Simulation summary

We ran DFT-r2SCAN on the (210) Ca2In surface (No. 62) (remark: on (210), next to Ca and In) and found that its E_ads(dissociated H2, adjacent fragments, r2SCAN) is -0.99 eV.
We ran r²SCAN+rVV10 on LaSbO4 (P21/c) and found that its calculated band gap is 3.88 eV.
Experiment gives BaTi2O5 (C2) a highest zone-centre phonon of 881.5 cm⁻¹ (confocal Raman). We ran r²SCAN, harmonic on BaTi2O5 (Cmce) and found that its r2SCAN-calculated lowest optical vibrational frequency at Γ (minus sign for imaginary modes) is 51 cm⁻¹, its frequency of the top phonon branch at Γ at the r2SCAN level, ignoring LO-TO splitting is 894 cm⁻¹, its lowest wavenumber of the cell-doubling phonons calculated with r2SCAN (negative if imaginary) is 30 cm⁻¹, its softest unstable phonon frequency calculated with the r2SCAN functional (negative, or 0 if there is none) is 0 cm⁻¹, its r²SCAN maximum phonon frequency ω_max is 894 cm⁻¹ and its average phonon frequency (r2SCAN) is 348 cm⁻¹.
We ran DFT-r2SCAN on the (610) surface of Zr6RuO (Pmc21) and found that its γ_surf is 1.62 J/m2.
When Ca47CrSn16O16 (No. 139) is calculated with DFT-r2SCAN, the ΔEf is -1.77 eV per atom.
When SrCu2Ga3 (No. 63) is calculated with r²SCAN+rVV10, the volume per atom is 17.6 Å3/atom.
When Li2Ca6Tl (No. 189) is calculated with DFT-r2SCAN, the bulk modulus B0 is 19 GPa.
We ran DFT-HSE06 on Bi4Mn3ScO12 (No. 5) (remark: the magnetic order is undecided) and found that its magnetization M is 0.60 μB/atom.
When YGa3 (No. 194) is calculated with DFT-r2SCAN, the volume per atom is 19.2 Å3/atom.
When TaNiTe5 (No. 63) is calculated with r²SCAN+rVV10, the volume per atom is 26.7 Å3/atom.
In the lab, InVO4 (Cmcm) shows a bulk modulus of 69 GPa (CrVO4-type). We ran r²SCAN+U on orthorhombic InVO4 and found that its bulk modulus B0 is 87 GPa.
When Ba4Nb6O19 (No. 197) is calculated with evGW0, the calculated band gap is 3.36 eV.
We ran DFT-r2SCAN on the (010) LiFe6Ga6 surface (No. 71) and found that its γ_surf is 1.63 J/m2.
In experiments on ZnMoO4 (P-1), the density is 4.34 g/cm³. When ZnMoO4 (No. 12) is calculated with r²SCAN+U+rVV10, the density is 4.71 g/cm³ and the energy above the convex hull of competing phases is 47 meV atom⁻¹.
When HfNi12Ga3 (P4/mmm) is calculated with DFT-r2SCAN, the bulk modulus B0 is 202 GPa.
When La8Ga2Ti2O19 (No. 2) is calculated with DFT-r2SCAN, the density is 5.57 g/cm³, the energy above the convex hull of competing phases is 6 meV atom⁻¹ and the cohesive energy is 6.69 eV per atom.